trigonal In3Al3P2Sb4 [No. 156], external pressure of 1.5 GPa / r2SCAN meta-GGA / unit-cell parameter a 4.297 Å / lattice constant c 21.27 Å / theoretical density 4.757 g cm⁻³ / mean distance to the closest neighbouring atom 2.570 Å / shortest Al–neighbor distance in the first coordination shell 2.367 Å / d_max from Al to its first coordination shell 2.661 Å
Ga2AlAsSb2 [P3m1], +2.25% uniaxial strain along [0001] / r2SCAN meta-GGA / unit-cell parameter a 4.226 Å / lattice constant c 10.64 Å / theoretical density 4.892 g cm⁻³ / mean distance to the closest neighbouring atom 2.571 Å / shortest Ga–neighbor distance in the first coordination shell 2.484 Å / d_max from Ga to its first coordination shell 2.697 Å
CaY3 [P-6m2] / r2SCAN meta-GGA / unit-cell parameter a 3.685 Å / lattice constant c 12.04 Å / theoretical density 3.597 g cm⁻³ / mean distance to the closest neighbouring atom 3.569 Å / shortest interatomic distance involving Y 3.530 Å
monoclinic intermetallic Pt3Cu2Ga [No. 10] / r2SCAN meta-GGA / unit-cell parameter a 3.995 Å / unit-cell parameter b 3.491 Å / lattice constant c 6.252 Å / theoretical density 15.72 g cm⁻³ / mean distance to the closest neighbouring atom 2.618 Å / mean bond length at the Pt site for 12-fold coordination 2.699 Å
monoclinic intermetallic CaInSn4 [No. 12] / DFT (PBEsol) / unit-cell parameter a 8.106 Å / unit-cell parameter b 10.29 Å / lattice constant c 4.733 Å / theoretical density 6.520 g cm⁻³ / mean distance to the closest neighbouring atom 3.096 Å / mean bond length at the Ca site for 14-fold coordination 3.496 Å
triclinic ZnInGaTe2S2 [No. 1] / r2SCAN meta-GGA / unit-cell parameter a 5.552 Å / unit-cell parameter b 5.812 Å / lattice constant c 7.027 Å / theoretical density 4.945 g cm⁻³ / mean distance to the closest neighbouring atom 2.435 Å
monoclinic In3SeS [No. 10] / r2SCAN meta-GGA / unit-cell parameter a 6.979 Å / unit-cell parameter b 3.995 Å / lattice constant c 9.615 Å / theoretical density 5.822 g cm⁻³ / mean distance to the closest neighbouring atom 2.799 Å / angle β between the conventional lattice vectors a and c 104.3 deg
cubic intermetallic HfAuAl [No. 216] / r2SCAN meta-GGA / unit-cell parameter a 6.237 Å / theoretical density 11.02 g cm⁻³ / mean distance to the closest neighbouring atom 2.701 Å
trigonal calcium arsenide [No. 164] / DFT (PBEsol) / unit-cell parameter a 4.846 Å / lattice constant c 6.668 Å / theoretical density 3.307 g cm⁻³ / mean distance to the closest neighbouring atom 2.941 Å [observed: Ca3As2 (phase not stated): density 3.031 g/cm³ (298 K)]
trigonal ordered Ga1.75Al0.25NP [No. 156] / r2SCAN meta-GGA / unit-cell parameter a 3.513 Å / lattice constant c 23.11 Å / theoretical density 4.673 g cm⁻³ / mean distance to the closest neighbouring atom 2.081 Å
hexagonal xenon [No. 194], external pressure of 3 GPa / HSE06+D3 / unit-cell parameter a 4.006 Å / lattice constant c 6.541 Å / theoretical density 4.797 g cm⁻³ / mean distance to the closest neighbouring atom 4.006 Å [observed: Xe (fcc, Fm-3m) at ambient pressure: density 3560 kg/m³]
GeSi5 [P3m1] / r2SCAN meta-GGA / unit-cell parameter a 3.872 Å / lattice constant c 9.475 Å / theoretical density 2.876 g cm⁻³ / mean distance to the closest neighbouring atom 2.360 Å / shortest Si–neighbor distance in the first coordination shell 2.349 Å / d_max from Si to its first coordination shell 2.403 Å
tetragonal platinum aluminum silicide PtAl4Si [No. 123] / r2SCAN meta-GGA / unit-cell parameter a 4.243 Å / lattice constant c 5.791 Å / theoretical density 5.272 g cm⁻³ / mean distance to the closest neighbouring atom 2.545 Å
rhombohedral magnesium zirconium nitride MgZrN2 [No. 166], ε_biax = -2% in the (0001) plane / r2SCAN meta-GGA / unit-cell parameter a 3.148 Å / lattice constant c 15.48 Å / theoretical density 5.381 g cm⁻³ / mean distance to the closest neighbouring atom 2.216 Å / shortest Zr–neighbor distance in the first coordination shell 2.203 Å / d_max from Zr to its first coordination shell 2.203 Å
CdZnSeTe [Pmm2] / r2SCAN meta-GGA / unit-cell parameter a 4.289 Å / unit-cell parameter b 4.345 Å / lattice constant c 6.149 Å / theoretical density 5.570 g cm⁻³ / mean distance to the closest neighbouring atom 2.582 Å / shortest Cd–neighbor distance in the first coordination shell 2.666 Å
tetragonal cobalt gallium selenide CoGa2Se4 [No. 121] / HSE06 hybrid DFT / unit-cell parameter a 5.464 Å / lattice constant c 11.36 Å / theoretical density 5.034 g cm⁻³ / mean distance to the closest neighbouring atom 2.433 Å / shortest Se–neighbor distance in the first coordination shell 2.431 Å / d_max from Se to its first coordination shell 2.448 Å
tetragonal CZTSe [No. 121], ε_biax = -2% in the (110) plane / r2SCAN meta-GGA / unit-cell parameter a 5.682 Å / lattice constant c 11.19 Å / theoretical density 5.769 g cm⁻³ / mean distance to the closest neighbouring atom 2.417 Å / shortest Zn–neighbor distance in the first coordination shell 2.444 Å / d_max from Zn to its first coordination shell 2.464 Å [observed: unstrained Cu2ZnSnSe4 (stannite, I-42m): a = 5.681, c = 11.34 Å (300 K), density 5.67 g/cm³ (298 K)]
rhombohedral indium scandium oxide InScO2 [No. 166] / r2SCAN meta-GGA / unit-cell parameter a 3.373 Å / lattice constant c 18.58 Å / theoretical density 5.221 g cm⁻³ / mean distance to the closest neighbouring atom 2.091 Å
cubic intermetallic CuSnBi [No. 216], external pressure of 4.5 GPa / r2SCAN meta-GGA / unit-cell parameter a 6.500 Å / theoretical density 9.461 g cm⁻³ / mean distance to the closest neighbouring atom 2.815 Å / shortest Cu–neighbor distance in the first coordination shell 2.815 Å / d_max from Cu to its first coordination shell 2.815 Å / volume change -5.613 %
tetragonal Li2PbGeS4 [No. 121], uniaxial [001] strain of -1.2% / r2SCAN meta-GGA / unit-cell parameter a 6.547 Å / lattice constant c 7.777 Å / theoretical density 4.204 g cm⁻³ / mean distance to the closest neighbouring atom 2.386 Å / shortest Pb–neighbor distance in the first coordination shell 3.081 Å / d_max from Pb to its first coordination shell 3.193 Å [observed: unstrained Li2PbGeS4 (I-42m): a = 6.522, c = 7.76 Å; unstrained Li2PbGeS4 (tetragonal, I-42m): density 4.244 g/cm³ (173 K, calculated from X-ray cell)]
cubic magnesium lutetium oxide MgLu3O [No. 221], ε_biax = +1% in the (111) plane / r2SCAN meta-GGA / unit-cell parameter a 4.711 Å / theoretical density 8.976 g cm⁻³ / mean distance to the closest neighbouring atom 2.548 Å / shortest Lu–neighbor distance in the first coordination shell 2.356 Å / d_max from Lu to its first coordination shell 2.356 Å / strain perpendicular to the (111) plane -0.453 %
cubic beryllium telluride [No. 216] / r2SCAN meta-GGA / unit-cell parameter a 5.663 Å / theoretical density 4.998 g cm⁻³ / mean distance to the closest neighbouring atom 2.452 Å / shortest Be–neighbor distance in the first coordination shell 2.452 Å / d_max from Be to its first coordination shell 2.452 Å [observed: a = 5.622 Å, density 5.09 g/cm³]
orthorhombic Mg2OS [No. 59] / HSE06 hybrid DFT / unit-cell parameter a 3.526 Å / unit-cell parameter b 3.990 Å / lattice constant c 7.856 Å / theoretical density 2.905 g cm⁻³ / mean distance to the closest neighbouring atom 2.145 Å / ⟨d_NN⟩ for Mg 2.019 Å
rhombohedral ordered Sn1.5GeSi0.5N4 [No. 160], external pressure of 1.5 GPa / r2SCAN meta-GGA / unit-cell parameter a 6.043 Å / lattice constant c 14.77 Å / theoretical density 6.840 g cm⁻³ / mean distance to the closest neighbouring atom 1.924 Å / shortest N–neighbor distance in the first coordination shell 1.779 Å / d_max from N to its first coordination shell 2.139 Å
In3Al3As4Sb2 [Cm] / r2SCAN meta-GGA / unit-cell parameter a 15.86 Å / unit-cell parameter b 4.260 Å / lattice constant c 10.22 Å / theoretical density 4.843 g cm⁻³ / mean distance to the closest neighbouring atom 2.555 Å / angle β between the conventional lattice vectors a and c 105.8 deg
Na2HgSe2 [I4/mmm], +0.8% biaxial strain in the (001) plane / r2SCAN meta-GGA / unit-cell parameter a 4.277 Å / lattice constant c 16.34 Å / theoretical density 4.493 g cm⁻³ / mean distance to the closest neighbouring atom 2.672 Å / shortest Na–neighbor distance in the first coordination shell 3.033 Å / d_max from Na to its first coordination shell 3.037 Å
trigonal Cd4Zn2S3Se3 [No. 156] / DFT (PBEsol) / unit-cell parameter a 4.087 Å / lattice constant c 20.28 Å / theoretical density 5.172 g cm⁻³ / mean distance to the closest neighbouring atom 2.479 Å
monoclinic ordered Ga0.25Al0.75N [No. 12], external pressure of 8 GPa / r2SCAN meta-GGA / unit-cell parameter a 9.491 Å / unit-cell parameter b 2.861 Å / lattice constant c 4.958 Å / theoretical density 5.178 g cm⁻³ / mean distance to the closest neighbouring atom 2.006 Å / shortest Ga–neighbor distance in the first coordination shell 2.052 Å
orthorhombic Sc2S2Te [No. 71] / HSE06 hybrid DFT / unit-cell parameter a 3.907 Å / unit-cell parameter b 5.091 Å / lattice constant c 12.63 Å / theoretical density 3.722 g cm⁻³ / mean distance to the closest neighbouring atom 2.636 Å
monoclinic ordered Hf0.5Ti2.5MoGa2 [No. 12], ε_biax = +2.4% in the (001) plane / r2SCAN meta-GGA / unit-cell parameter a 8.875 Å / unit-cell parameter b 6.990 Å / lattice constant c 6.778 Å / theoretical density 7.423 g cm⁻³ / mean distance to the closest neighbouring atom 2.719 Å / shortest Hf–neighbor distance in the first coordination shell 2.733 Å
SnGe3S2Se2 [R3m], at 1.5 GPa / DFT (PBEsol) / unit-cell parameter a 3.879 Å / lattice constant c 38.81 Å / theoretical density 5.503 g cm⁻³ / mean distance to the closest neighbouring atom 2.665 Å / shortest Sn–neighbor distance in the first coordination shell 2.729 Å / d_max from Sn to its first coordination shell 2.729 Å
AlB2-type niobium diboride [No. 191] / r2SCAN meta-GGA / unit-cell parameter a 3.103 Å / lattice constant c 3.322 Å / theoretical density 6.867 g cm⁻³ / mean distance to the closest neighbouring atom 2.008 Å / shortest Nb–neighbor distance in the first coordination shell 2.443 Å / d_max from Nb to its first coordination shell 2.443 Å [observed: a = 3.086, c = 3.318 Å (AlB2 type), density 6.98 g/cm³ (hexagonal)]